Calculated properties

Mo1 Si6 W2 (#21), +1% biaxial strain in the (010) plane | GGA-PBEsol | mean atomic volume: 13 Å3/atom
NaCl-type SnSe | PW91 | mean atomic volume: 28 Å3/atom [measured: volume = 27.27 Å³/atom (diffraction)]
Ba1 O4 W1 (#141) | GGA-PBEsol | mean atomic volume: 19 Å3/atom
S1 Se3 Ta1 W1 (#156) | rev-vdW-DF2 | mean atomic volume: 21 Å3/atom
stishovite (SiO2) (P42/mnm) | rigid-ion Morse (force field) | mean atomic volume: 8 Å3/atom [measured: volume = 7.77 Å³/atom (diffraction)]
Cu1 Fe1 Si2 (#31), at 6 GPa | GGA-PBEsol | mean atomic volume: 12 Å3/atom
TaCo2Ag (Fm-3m) | GGA-PBE | mean atomic volume: 14 Å3/atom
SnTiI8 (P2) | PET-OMAD-S+D3(BJ) (machine-learned potential) | mean atomic volume: 34 Å3/atom
Al1 C1 (#194) | r²SCAN | mean atomic volume: 11 Å3/atom
Cl1 N1 Pd2 (#77) | GGA-PBE | mean atomic volume: 20 Å3/atom
Fe1 O3 Y1 (#221) | PET-OMat-S (machine-learned potential) | mean atomic volume: 12 Å3/atom [measured: Fe1 O3 Y1 (Pnma): volume = 11.19 Å³/atom (diffraction)]
Ag1 In5 Te8 (#5), at 2 GPa | GGA-PBEsol | mean atomic volume: 32 Å3/atom
Cd1 Mg1 S2 (#156) | GGA-PBEsol | mean atomic volume: 24 Å3/atom
ε-Ag3Sn (#59) | SevenNet-l3i5 (machine-learned potential) | mean atomic volume: 20 Å3/atom [measured: volume = 18.49 Å³/atom (diffraction)]
PaCl4 (I41/amd) | MACE-MPA-0 (machine-learned potential) | mean atomic volume: 28 Å3/atom [measured: volume = 26.25 Å³/atom (diffraction)]
Al1 As1 (#205) | PBE+D3(BJ) | mean atomic volume: 21 Å3/atom [measured: Al1 As1 (F-43m): volume = 22.67 Å³/atom (diffraction)]
Al1 Co1 Zn1 (#216) | GGA-PBE | mean atomic volume: 15 Å3/atom
Mn4 O8 Ti1 V1 (#1) | PBE+U | mean atomic volume: 12 Å3/atom
ZrTiO4 (P21/m), +1.5% biaxial strain in the (100) plane | GGA-PBE | mean atomic volume: 11 Å3/atom
Cu1 Na1 O2 (#123) | SevenNet-l3i5 (machine-learned potential) | mean atomic volume: 12 Å3/atom [measured: Cu1 Na1 O2 (C2/m): volume = 11.45 Å³/atom (diffraction)]
Al1 Au1 Cu2 (#216) | GGA-PBEsol | mean atomic volume: 14 Å3/atom
Co1 O2 Pt1 (#166), +0.75% biaxial strain in the (11-20) plane | GGA-PBEsol | mean atomic volume: 10 Å3/atom
Hf3ZrO8 (P-42m), -1% uniaxial strain along [001] | PET-OMat-S+D3(BJ) (machine-learned potential) | mean atomic volume: 11 Å3/atom
ceria (CeO2) (Fm-3m) | r²SCAN | mean atomic volume: 13 Å3/atom [measured: volume = 13.19 Å³/atom (295 K, diffraction)]
rock-salt CdTe (#225) | GGA-PBEsol | mean atomic volume: 27 Å3/atom [measured: CdTe (F-43m): volume = 34.01 Å³/atom (diffraction)]
C1 O8 Si3 (#5), +1.5% biaxial strain in the (001) plane | GGA-PBEsol | mean atomic volume: 12 Å3/atom
Y2O2Se (I4/mmm) | GGA-PBEsol | mean atomic volume: 17 Å3/atom
θ-Al2O3, +1.5% biaxial strain in the (001) plane | GGA-PBE | mean atomic volume: 10 Å3/atom [measured: unstrained Al2O3 (C2/m): volume = 9.37 Å³/atom (diffraction)]
Ba3 Ca1 N2 O1 (#123) | GGA-PBEsol | mean atomic volume: 24 Å3/atom
Mg1 N2 Sn1 (#156), at 20 GPa | LDA | mean atomic volume: 12 Å3/atom
Ge1 Si1 (#156), -1% uniaxial strain along [1-100] | LDA | mean atomic volume: 21 Å3/atom
Ge1 Mg1 N2 (#156), +0.5% biaxial strain in the (0001) plane | PET-MAD-S 1.6 (machine-learned potential) | mean atomic volume: 12 Å3/atom